DFT results

PET-OMat-S (machine-learned potential) gives monoclinic NaSbS2 (space group C2/m) a volume of 23.3 Å³/atom. Measurements on NaSbS2 (P-1) find a volume of 23.95 Å³/atom (diffraction).

r²SCAN+D3(BJ)-ATM predicts that tetragonal ZrSnO4(100) surface (space group I-4m2) (slab thickness = 4.0 Å) has an ionization potential of 8.02 eV.